Crystal & Space group & System & Theory & Remark & ω$_{max}$(Γ) [cm⁻¹] & expt. \\
\hline
rock-salt AlAs & Fm-3m & - & PBEsol+D3 & without LO-TO splitting & 206 & AlAs (zinc blende, F-43m): highest zone-centre phonon 363 cm⁻¹ (Raman) \\
barium strontium lead oxide (Ba$_{2}$SrPbO) & P4/mmm & (001) in-plane biaxial strain of +1.2% & PET-MAD-S 1.6 (machine-learned potential) & without LO-TO splitting & 200 & - \\
Sb2Se2Te & R-3m & +2% biaxial strain in the (0001) plane & PBE+D3(BJ) & without LO-TO splitting & 184 & - \\
ZrSeS & P2$_{1}$3 & - & DFT (PBEsol) & without LO-TO splitting & 285 & - \\
magnesium zinc oxide (Mg$_{2}$ZnO$_{3}$) & P$\bar{3}$m1 & uniaxially strained by -3% along [0001] & SevenNet-0 (machine-learned potential) & without LO-TO splitting & 604 & - \\
Ba2MgTe3 & P-6 & - & PET-OMat-S (machine-learned potential) & without LO-TO splitting & 278 & - \\
Cd2HgSe3 & I-4m2 & - & DFT (PBEsol) & without LO-TO splitting & 182 & - \\
ScPdSn intermetallic & F$\bar{4}$3m & - & MACE-MPA-0 (machine-learned potential) & without LO-TO splitting & 175 & - \\
NbSSe & - & sheet & PET-OMAD-S (machine-learned potential) & without LO-TO splitting & 356 & - \\
SrZnSi3 & I4mm & on the lattice of SrAuSi3 & DFT (PBE) & without LO-TO splitting & 339 & - \\
ReO3-type WO$_{3}$ & - & uniaxially strained by +0.8% along [001] & WC & without LO-TO splitting & 600 & - \\
hafnium zirconium oxide (HfZrO$_{4}$) & P$\bar{4}$m2 & external pressure of 9 GPa & vdW-DF & without LO-TO splitting & 661 & - \\
WMoSe4 & P-6m2 & - & PET-OMAD-S+D3(BJ) (machine-learned potential) & without LO-TO splitting & 358 & - \\
cadmium mercury sulfide (CdHgS$_{2}$) & P3m1 & - & DFT (PBE) & without LO-TO splitting & 274 & - \\
PbSnSSe & Pmm2 & +4.5% shear strain between [010] and [100] & DFT (PBE) & without LO-TO splitting & 150 & - \\
R8 Si & - & uniaxially strained by +0.5% along [0001] & PET-OMAD-S (machine-learned potential) & without LO-TO splitting & 484 & unstrained Si (diamond cubic, Fd-3m): highest zone-centre phonon 520 cm⁻¹ (single crystal, micro-Raman) \\